With r²SCAN, we obtain for Al1 W4 in #87 an atomic volume of 15.6 Å^3/atom.

With HSEsol, we obtain for chalcopyrite CdGeP₂ in #122 an atomic volume of 21.9 Å^3/atom. In the lab, it shows a volume of 22.15 Å³/atom (diffraction).

With CAM-B3LYP, we obtain for S3 Sr1 in #113 an atomic volume of 23.2 Å^3/atom.

With r2SCAN+D3(BJ)-ATM, we obtain for Ag5Sn in R32 an atomic volume of 18.0 Å^3/atom.

With HSE06, we obtain for Co1 La1 P1 in #109 (biaxial ε_∥ = -1.6%, (001) plane) an atomic volume of 18.3 Å^3/atom.

Calculations on Au2B in Pnnm with HISS yield an atomic volume of 15.3 Å^3/atom.

With PBEsol, we obtain for Al4 Ir1 Pt4 Rh1 in #12 an atomic volume of 15.0 Å^3/atom.

Calculations on Ge3 Pb4 Si1 in #160 with MACE-MPA-0 (machine-learned potential) yield an atomic volume of 31.6 Å^3/atom.

Calculations on Hg5 Se2 Te3 in #160 with r²SCAN yield an atomic volume of 33.1 Å^3/atom.

Calculations on Al2 B1 N1 P2 in #8 with PET-MAD-S 1.6 (machine-learned potential) yield an atomic volume of 13.9 Å^3/atom.

With LDA, we obtain for Ag1 B1 Hg2 Se4 in #82 (biaxial ε_∥ = +1.6%, (001) plane) an atomic volume of 23.2 Å^3/atom.

With r²SCAN, we obtain for Cd2 Pb1 Sb4 Sn1 in #82 an atomic volume of 35.8 Å^3/atom.

Calculations on Cd2SeTe in R3m (-2% uniaxial strain along [0001]) with CHGNet 0.3.0+D3(BJ) (machine-learned potential) yield an atomic volume of 31.4 Å^3/atom.

With r2SCAN+SOC, we obtain for Hf1 P2 Sc1 V2 in #107 an atomic volume of 15.1 Å^3/atom.

With r2SCAN+D3(BJ), we obtain for Ge1 Mg1 O3 in #11 an atomic volume of 11.9 Å^3/atom. Experimentally, Ge1 Mg1 O3 (C2/c) has a volume of 10.88 Å³/atom (293 K, diffraction).

With BEEF-vdW, we obtain for Co2 Ge2 Y1 in #139 (biaxial ε_∥ = -3%, (001) plane) an atomic volume of 15.4 Å^3/atom.